First-principles data

formula  symmetry  system  measured  method  remark  result
L12 Pt3Sc  No. 221  -  -  PBE+D3  -  net magnetization 0.00 μ_B/atom
spinel manganous ferrite  -  -  a = 8.56 Å (H1_1 (spinel type), diffraction)  PBE+U  -  lattice parameter a 8.642 angstrom
tetragonal rubidium dihydrogen orthophosphate  -  -  -  vdW-DF3-opt2  -  calculated minimum vertical gap between the valence and conduction bands 5.49 eV
caesium hydroxide  No. 36  -  CsOH (Cmcm): formation enthalpy -406.7 kJ/mol (298 K)  HSEsol  -  ΔEf -1.37 eV atom⁻¹
HgIn2Te4  I-42m  on the r2SCAN+rVV10 structure  band gap 0.9 eV (defect stannite, single crystal, 300 K, direct, E perpendicular to c, electroreflectance)  r2SCAN with spin-orbit coupling, by independent particles and with the shift to HSE06's gap, where absorption reaches 1 per μm  -  calculated opt. band gap 1.08 eV
α-Sm  R-3m  -  volume 33.12 Å³/atom (diffraction)  GGA-PBEsol  -  atomic volume 31.8 A^3/atom
FeGe(OH)6  P1  -  -  r2SCAN0  in the model cell's axes, which needn't be the real crystal's  c11 170 GPa; c12 37.9 GPa; c13 41.5 GPa; c33 187 GPa; c44 41.2 GPa; c66 44.5 GPa
CdNa2Ge2S6  No. 9  -  -  HSEsol  -  calculated minimum vertical gap between the valence and conduction bands 3.43 eV
SiB6  Pm-3m  -  -  GGA-PBEsol  from a calculation that gave no moduli  c11 418 GPa; c12 24.8 GPa; c13 24.8 GPa; c33 418 GPa; c44 -12.2 GPa; c66 -12.2 GPa
A15 AuTi3  -  -  -  revTPSS  -  local spin moment on Ti 0.00 μ_B
Ti5Ge3  No. 193  -  -  GGA-PBEsol  -  local spin moment on Ti 0.00 μ_B
A-type dipraseodymium trioxide  No. 164  -  a = 3.85, c = 6 Å (powder X-ray diffraction)  revTPSS  -  lattice parameter a 3.891 angstrom; lattice constant c 6.030 angstrom
monoclinic Al13Fe4  -  -  -  GGA-PBEsol  -  longitudinal sound speed 7.72 km/s; shear-wave speed 4.49 km/s; Debye temperature θD 614 K
tetragonal barium molybdate(VI)  -  -  -  GGA-PBEsol  -  high-frequency dielectric constant ε∞ 3.67
B2 rhodium aluminide  -  -  formation enthalpy -212.7 kJ/mol (powder, direct synthesis calorimetry)  LAK  -  ΔEf -1.13 eV atom⁻¹
karrooite (MgTi2O5)  Cmcm  -  volume 11.37 Å³/atom (diffraction)  r2SCAN0  -  atomic volume 11.1 A^3/atom
Bi2ZnB2O7  Pba2  -  -  HSEsol  -  G (polycrystalline average) 52.2 GPa; effective isotropic Young modulus Y 135 GPa; polycrystalline Poisson's ratio ν 0.290; c11 181 GPa; c12 66.5 GPa; c13 73.4 GPa
triclinic ruthenium tetraphosphide  -  -  a = 4.713 Å (diffraction, on the paper's own axes)  r²SCAN  -  lattice parameter a 4.732 angstrom; b lattice parameter 7.170 angstrom; lattice constant c 7.548 angstrom; α 111.10 deg; crystallographic angle β 90.37 deg; interaxial angle gamma 100.52 deg
CaFeSi2O6  C2/c  -  -  BLYP  -  calculated minimum vertical gap between the valence and conduction bands 0.21 eV
CsCl-type thallium monobromide  No. 221  -  bulk modulus 22.46 GPa  HSE06+D3  -  K0 25 GPa
Ga5Ba4LiSe12  No. 114  -  -  r2SCANh  -  calculated minimum vertical gap between the valence and conduction bands 3.00 eV
scheelite-type lutetium lithium fluoride  -  -  a = 5.13, c = 10.55 Å  SCAN  -  lattice parameter a 5.104 angstrom; lattice constant c 10.476 angstrom
spinel Sc2ZnS4  -  -  band gap 2.07 eV (powder, diffuse reflectance)  PBE+D3  -  calculated minimum vertical gap between the valence and conduction bands 0.50 eV
periclase (magnesium monoxide)  -  -  shear modulus 130.8 GPa (periclase, 298 K), Young's modulus 300 GPa (rock-salt), Poisson's ratio 0.18 (298 K), C11 297 GPa (rocksalt, 298 K), C12 96 GPa  PBE+D3  -  G (polycrystalline average) 129 GPa; effective isotropic Young modulus Y 305 GPa; polycrystalline Poisson's ratio ν 0.181; c11 302 GPa; c12 87.9 GPa; c13 87.9 GPa
Dy3Ga5O12  Ia-3d  -  a = 12.306 Å (300 K, diffraction)  revPBE+D3  -  lattice parameter a 12.338 angstrom
CaNb2O6  Pbcn  -  volume 12.41 Å³/atom (diffraction)  GGA-PBEsol  -  atomic volume 12.4 A^3/atom
dicesium chromate  No. 62  -  a = 8.363, b = 6.226, c = 11.135 Å (diffraction, on the paper's own axes)  HSE06+D3  -  lattice parameter a 8.343 angstrom; b lattice parameter 6.229 angstrom; lattice constant c 11.098 angstrom
A15 triniobium germanide  -  -  longitudinal speed of sound 5.78 km/s (300 K), transverse speed of sound 2.9 km/s (300 K), Debye temperature 302 K  GGA-PBEsol  -  longitudinal sound speed 5.61 km/s; shear-wave speed 2.75 km/s; Debye temperature θD 360 K
gadolinium hexaboride  No. 221  -  a = 4.107 Å (300 K, X-ray diffraction)  optB86b-vdW  -  lattice parameter a 4.106 angstrom
SrIn2As2  P63/mmc  -  -  optB88-vdW  -  K0 46 GPa
GaDy4SbS9  No. 41  -  volume 21.73 Å³/atom (293 K, diffraction)  optB86b-vdW  -  atomic volume 21.5 A^3/atom
bytízite (Cu3SbSe3)  -  -  -  AM05  -  calculated minimum vertical gap between the valence and conduction bands 0.61 eV